How well do first-principles methods describe 9R-BaRuO3?

### Lattice constant a
| source | value | notes |
|---|---|---|
| expt. | 5.737 Å | 9-layer polytype, single crystal, 90 K, single-crystal X-ray diffraction |
| expt. | 5.75 Å | 9R, ceramic |
| SCAN | 5.764 Å | calculated |
| GGA-PBEsol | 5.689 Å | calculated |
| optB88-vdW | 5.759 Å | calculated |
| PBE+D3 | 5.739 Å | calculated |
| BLYP | 5.888 Å | calculated |
| RPBE | 5.866 Å | calculated |
| HSE06+D3 | 5.688 Å | calculated |
| AM05 | 5.706 Å | calculated |
| r2SCAN+D4 | 5.754 Å | calculated |
| vdW-DF3-opt2 | 5.725 Å | calculated |
| r²SCAN | 5.754 Å | calculated |
| LDA | 5.63 Å | calculated |
| GGA-PBE | 5.79 Å | calculated |
| r2SCAN+D3 | 5.747 Å | calculated |

### Highest zone-center phonon (calculated without LO-TO splitting)
| source | value | notes |
|---|---|---|
| expt. | 625 cm⁻¹ | 9-layer polytype, single crystal, 300 K, Raman scattering |
| r2SCAN, harmonic | 640 cm⁻¹ | calculated |
| PBEsol+U | 674 cm⁻¹ | calculated |
| BLYP | 594 cm⁻¹ | calculated |
| r2SCAN+rVV10 | 643 cm⁻¹ | calculated |
| PBEsol, harmonic, on the crystal relaxed again in that | 672 cm⁻¹ | calculated |
| r²SCAN | 645.3 cm⁻¹ | calculated |
| LDA | 716 cm⁻¹ | calculated |
| revPBE | 607 cm⁻¹ | calculated |
| SCAN | 641 cm⁻¹ | calculated |
| GGA-PBE | 615 cm⁻¹ | calculated |
| vdW-DF-cx | 670 cm⁻¹ | calculated |
| BEEF-vdW | 606 cm⁻¹ | calculated |
| vdW-DF3-opt2 | 657 cm⁻¹ | calculated |
| GGA-PBEsol | 671.4 cm⁻¹ | calculated |

### Volume
| source | value | notes |
|---|---|---|
| expt. | 13.78 Å³/atom | diffraction |
| rVV10 | 14.21 Å³/atom | calculated |
| r²SCAN | 13.81 Å³/atom | calculated |
| PBE0 | 13.92 Å³/atom | calculated |
| GGA-PBE | 14.09 Å³/atom | calculated |
| LDA | 13.03 Å³/atom | calculated |
| SevenNet-0 (machine-learned potential) | 14.35 Å³/atom | calculated |
| AM05 | 13.5 Å³/atom | calculated |
| GGA-PBEsol | 13.4 Å³/atom | calculated |
| HSE06 | 13.54 Å³/atom | calculated |
| r2SCAN+D4 | 13.7 Å³/atom | calculated |
| revPBE | 14.49 Å³/atom | calculated |
| RPBE | 14.64 Å³/atom | calculated |
| rev-vdW-DF2 | 13.7 Å³/atom | calculated |
| r2SCAN+rVV10 | 13.62 Å³/atom | calculated |

### Lattice constant c
| source | value | notes |
|---|---|---|
| expt. | 21.6 Å | 9R, ceramic |
| expt. | 21.578 Å | 9-layer polytype, synchrotron X-ray powder diffraction |
| HSE06+D3 | 21.33 Å | calculated |
| RPBE | 22.11 Å | calculated |
| BEEF-vdW | 21.99 Å | calculated |
| GGA-PBE | 21.84 Å | calculated |
| r²SCAN | 21.55 Å | calculated |
| revTPSS | 21.65 Å | calculated |
| rVV10 | 21.96 Å | calculated |
| r2SCAN+D3 | 21.49 Å | calculated |
| GGA-PBEsol | 21.51 Å | calculated |
| AM05 | 21.55 Å | calculated |
| SCAN | 21.5 Å | calculated |
| r2SCANh | 21.59 Å | calculated |
| LDA | 21.3 Å | calculated |
| rev-vdW-DF2 | 21.64 Å | calculated |